Computed values

Q: What does DFT-PBEsol give for Hf3In2Ru (P4/mmm)?
A: The theoretical Eg is 0.00 eV.

Task: estimate the DFT-HSE06 result for Hg3Se4Zn (I-42m).
Answer: theoretical Eg 0.37 eV

Q: What does WC give for K2Se4SnTh (P2/m)?
A: The theoretical Eg is 1.27 eV.

Task: estimate the DFT-PBEsol result for Au2CdGeSe2Te2 (C2).
Answer: theoretical Eg 0.32 eV

Task: estimate the DFT-PBEsol result for Au4NiPt3 (R-3m).
Answer: theoretical Eg 0.00 eV

Task: estimate the DD-r²SCANH result for AgCl6InLi2 (R3).
Answer: theoretical Eg 5.20 eV

Q: What does N12-SX give for tungsten dinitride (P-6m2)?
A: The theoretical Eg is 1.78 eV.

Q: What does HISS give for Al2MgSrZn (I-4m2)?
A: The theoretical Eg is 0.00 eV.

Task: estimate the PBEsol+SOC result for AlFe2Mn4Pb (I4/mmm).
Answer: theoretical Eg 0.00 eV

Q: What does GAM give for InOSn3 (Pm-3m) ((001)-plane biaxial strain: +2%, cell clamped out of plane)?
A: The theoretical Eg is 0.00 eV.

Q: What does DFT-HSE06 give for orthorhombic indium monosulfide (Pnnm)?
A: The theoretical Eg is 1.63 eV.
In experiments on InS (Pnnm), the band gap is 1.9 eV (single crystal, 300 K, optical measurements).

Task: estimate the PBEsol+SOC result for Ge2SiSn (Pm) (uniaxially strained by +2% along [010]).
Answer: theoretical Eg 0.00 eV

Task: estimate the DFT-HSE06 result for AlInSb2 (P-4m2).
Answer: theoretical Eg 1.17 eV

Task: estimate the DFT-HSE06 result for Al3Cu2Rh (P4/mmm).
Answer: theoretical Eg 0.00 eV

Q: What does DFT-HSE06 give for Ba2H2Se (P-3m1)?
A: The theoretical Eg is 2.90 eV.

Q: What does PBEsol+D3 give for CsF6Rb2Sb (R3)?
A: The theoretical Eg is 4.19 eV.